Simulation summary

| Crystal | Symmetry | System | Method | Compression modulus [GPa] | measured |
|---|---|---|---|---|---|
| Ga₂PN | P4̄m2, tetragonal | - | PBEsol | 118 | - |
| Pb2MgS2Se | P-3m1 | - | PBEsol | 63 | - |
| PdTe₂ | P3̄m1, trigonal | - | PET-OMAD-S (machine-learned potential) | 76 | bulk modulus 62.9 GPa (trigonal layered CdI2-type, powder, 300 K, high-pressure XRD) |
| zinc blende GaAs | F4̄3m, cubic | pressurized to 8 GPa | PBEsol | 104 | GaAs (zincblende, F-43m) at ambient pressure: bulk modulus 75.4 GPa |
| HfZrCAs | P4/mmm, tetragonal | - | SevenNet-0 (machine-learned potential) | 146 | - |
| NbRe2 | P-3m1 | - | r2SCAN | 309 | - |
| B3 BeTe | - | under uniaxial strain of +0.5% in the [111] direction | PBEsol | 60 | unstrained BeTe (F-43m): bulk modulus 66.8 GPa |
| HfNbC₂ | I4₁/amd, tetragonal | - | PET-OMAD-S (machine-learned potential) | 253 | - |
| zinc-blende CdS | F-43m | at 6 GPa | PBEsol | 88 | CdS (wurtzite, P63mc) at ambient pressure: bulk modulus 62 GPa (298 K) |
| HfTa₃B₈ | P6/mmm, hexagonal | - | PET-OMAD-S (machine-learned potential) | 262 | - |
| cubic BN | - | - | PBEsol | 386 | bulk modulus 369 GPa (cubic) |
| gamma-AgI | - | - | PBE | 26 | bulk modulus 24.3 GPa (cubic ZnS type, mean cation polyhedral modulus, equals crystal's by symmetry) |